Simulation summary

When VWS2Te2 in P3m1 is calculated with rVV10, the elastic constant C13 is 13.00 GPa, the elastic constant C33 is 52.61 GPa, the elastic constant C44 is 6.62 GPa, the largest spin moment on one atom is 0.699 μB and the Poisson's ratio (Hill average) is 0.286.
We ran BEEF-vdW on As3Y2Zr in #139 and found that its calculated band gap is 0.0 eV.
When BiHgLaO in #129 is calculated with r2SCAN, the volume is 24 Å³/atom.
When RaS2 in #15 (-0.8% isotropic strain within the (001) plane) is calculated with HSE06, the lattice constant a is 9.423 Å, the lattice constant b is 4.870 Å, the lattice constant c is 9.382 Å, the density is 5.059 g/cm³, the mean distance to the nearest neighbour is 2.487 Å and the shortest distance from S to its first shell of neighbours is 2.106 Å.
We ran r²SCAN+rVV10 on Ge2I6Mg in #12 and found that its electron effective mass is 0.48 m_e.
When Nb2Ru3Sc in #123 (with the lattice vectors of YNb2Ru3) is calculated with PBEsol, the mean distance to the nearest neighbour is 2.750 Å and the mean distance from the Sc site to its 14 nearest neighbours is 3.035 Å.
When As2Mg2PSbSi2 in #5 (-3% isotropic strain within the (001) plane) is calculated with HSE06, the calculated band gap is 1.4 eV.
We ran PBEsol on K2Li2Se4Sn in #12 (remark: doubtful) and found that its hole mass (harmonic mean over directions) is 0.529 m_e.
We ran HSE06+D3 on Na2H6PtO6 in P-3 and found that its density is 4.338 g/cm³, its mean distance to the nearest neighbour is 1.222 Å, its lattice constant a is 5.779 Å, its lattice constant c is 4.541 Å and its mean distance from Na to its 6 nearest neighbours is 2.366 Å. When Na2H6PtO6 (P-3) is measured, a = 5.798 Å.
When Cd3S2Te2Zn in #156 (at 6 gigapascals) is calculated with PBEsol (remark: without LO-TO splitting), the highest zone-center phonon is 340 cm-1.
We ran PET-OMat-S (machine-learned potential) on Al2CaMg2Se6 in #1 and found that its volume is 29 Å³/atom.
We ran LDA on TaSe2 in R-3m (-2.25% uniaxial strain along [11-20]) and found that its volume is 21 Å³/atom. Measurements on unstrained TaSe2 (P63/mmc) find a volume of 21.75 Å³/atom (diffraction).
We ran rVV10 on AlPdY4Zn2 in #166 and found that its density of states within about 0.2 eV of the Fermi level is 0.668 states/eV per atom.
When Al4InP4Sb in #8 is calculated with SevenNet-l3i5 (machine-learned potential), the volume is 24 Å³/atom.
When CHf3N3Nb in #221 is calculated with SevenNet-l3i5 (machine-learned potential), the volume is 12 Å³/atom.
We ran GAM on BaN2Zr in #129 and found that its formation energy is -0.8 eV/atom.